Computed values

SevenNet-l3i5 (machine-learned potential) run on TaN (I4₁md) finished: volume = 11 A^3/atom; vs experiment: TaN (P6/mmm): volume = 11.31 Å³/atom (diffraction)
TASK run on SnPbSeTe (Pmn2₁) finished: calculated bandgap energy = 1.2 eV
DFT (r2SCAN) run on Cs₂MgCl₄ (I4/mmm) (remark: without LO-TO splitting) finished: highest phonon wavenumber at q = 0 (without LO–TO splitting) = 269 cm-1
hybrid DFT (HSE06) run on Cr₃MnAl₂ (P4mm) (remark: without LO-TO splitting) finished: highest phonon wavenumber at q = 0 (without LO–TO splitting) = 450 cm-1